DFT results

PBE+D3 predicts that α-MoSi$_{2}$ in No. 139 has a mean atomic volume of 13 Å3/atom. Experiment gives MoSi2 (I4/mmm) a volume of 13.42 Å³/atom (diffraction).

r2SCAN+D3 gives hcp Mg a mean atomic volume of 22 Å3/atom. In experiments on it, the volume is 23.79 Å³/atom (diffraction).

optB86b-vdW predicts that rutile-type RuO$_{2}$ has a mean atomic volume of 10 Å3/atom. When it is measured, the volume is 10.46 Å³/atom (diffraction).

rVV10 gives dolomite CaMg(CO3)2 in R-3 a mean atomic volume of 11 Å3/atom. When CaMg(CO3)2 (R-3) is measured, the volume is 10.65 Å³/atom (diffraction).